Simulation summary

r²SCAN+rVV10 gives MgFeF6 (R-3) (+1.6% biaxial strain in the (0001) plane) a calculated band gap Eg of 0.00 eV.
GGA-PBEsol gives Al2Na2S3Se (P1) a V/N of 22.1 Å3/atom.
r²SCAN predicts that stannite copper manganese tin sulfide (I-42m) (+1.5% biaxial strain in the (110) plane, other dimensions held) has a largest atomic spin magnetic moment of 4.344 μB, a ΔE vs. the undeformed cell of 4.551 meV/atom and an avg. in-plane stress (+ = tension) of 2.341 GPa. In experiments on Cu2MnSnS4 (I-42m), the ordered moment is 4.28 μB (for Mn, at 2 K, by neutron diffraction, on a single crystal).
r²SCAN+D3(BJ) gives BiSSbSeTe (Cm) (+1% biaxial strain in the (100) plane) a lowest ω_opt(Γ) (< 0 if imaginary) of -30.97 cm⁻¹.